Calculated properties

Within OFR2, S3 Se2 Te1 Zr3 [Cm, monoclinic] ((001) plane strained biaxially by +1.5%) is found to have a calculated smallest valence-to-conduction band gap at the same k-point of 0.536 eV.
Within HISS, PbGe5Si2 [Pmm2] (remark: doubtful) is found to have a calculated smallest valence-to-conduction band gap at the same k-point of 0.851 eV.
Within HSE, Ag2 Ca1 Se2 [P-3m1, trigonal] (cell parameters taken from SrAg2Se2) is found to have a calculated smallest valence-to-conduction band gap at the same k-point of 1.434 eV.
BaScSiF [P4/nmm] (+0.75% biaxial strain in the (100) plane) was studied in optB88-vdW, where its calculated smallest valence-to-conduction band gap at the same k-point equals 0.561 eV.
Within B1WC, Hg1 Pb1 Se1 Te1 [Cm, monoclinic] is found to have a calculated smallest valence-to-conduction band gap at the same k-point of 1.744 eV.
Within r²SCAN, La1 Rb1 Se2 [P-3m1, trigonal] is found to have a calculated smallest valence-to-conduction band gap at the same k-point of 3.044 eV.
Within HSE, Al1 N5 Sc2 Y2 [R3m, rhombohedral] (uniaxially strained by -1% along [1-100]) is found to have a calculated smallest valence-to-conduction band gap at the same k-point of 1.989 eV, an E_strain of 1.118 meV/atom and a stress along the uniaxial loading direction (positive for tension) of -3.035 GPa.
Within PBE0, As5 B1 Ga4 [R3m, rhombohedral] (+1% [11-20] uniaxial strain, lateral dimensions fixed) is found to have a calculated smallest valence-to-conduction band gap at the same k-point of 1.231 eV, an E_strain of 0.994 meV/atom and a stress along the uniaxial loading direction (positive for tension) of 1.505 GPa.
Ga4AlBN6 [R3] (-1% uniaxial strain along [0001]) was studied in r²SCAN, where its calculated smallest valence-to-conduction band gap at the same k-point equals 3.297 eV.
SrSnSSe [P4/mmm] (on the lattice of SrPbSSe) was studied in HSE, where its calculated smallest valence-to-conduction band gap at the same k-point equals 0.558 eV.
triberyllium dinitride (Be3N2) [P63/mmc, hexagonal] (+2.4% biaxial strain parallel to (0001), zero out-of-plane strain) was studied in RS-DDH, where its calculated smallest valence-to-conduction band gap at the same k-point equals 6.512 eV. Experimentally, Be3N2 (Ia-3) has a band gap of 3.8 eV (film, ellipsometry).
copper(I) dicyanamide (CuC2N3) [Cmcm, orthorhombic] ((010) plane strained biaxially by +1%) was studied in HISS, where its calculated smallest valence-to-conduction band gap at the same k-point equals 4.686 eV.